Computed values

compound	space group	theory	bulk elastic modulus [GPa]	experiment
AgLaO2	R-3m	DFT-r2SCAN	99	-
bismuth oxide	Pbca	DFT-PBEsol	24	Bi2O3 (alpha, monoclinic, P21/c): bulk modulus = 85.4 GPa (powder, 300 K, high-pressure synchrotron XRD)
2H-tungsten sulfoselenide	-	r2SCAN+rVV10	57	-
BSCl	P63mc	r2SCAN+rVV10	45	-
V4CaO10	Pmm2	r2SCAN+U	61	-
RuTl4F6	R-3c	DFT-r2SCAN	34	-
Os4ThAs10P2	C2/m	DFT-PBEsol	156	-
Ag3Cd3Ga11Te20	R3	r2SCAN+rVV10	24	-
FeAlV2O8	P-1	r2SCAN+U	160	-
LuYO4	Cm	DFT-r2SCAN	165	-
SnZn2As2Se	I-4m2	DFT-r2SCAN	63	-
Bi2Ag4O5	Pnna	r2SCAN+rVV10	55	-
Ag2CoSnS4	I-4	r2SCAN+rVV10	66	-
Bi9K23O24	Cm	r2SCAN+rVV10	32	-
BiCoO(PO4)	P21/c	r2SCAN+U	89	-
Hg2In4O2S5Cl2	Pm	r2SCAN+rVV10	38	-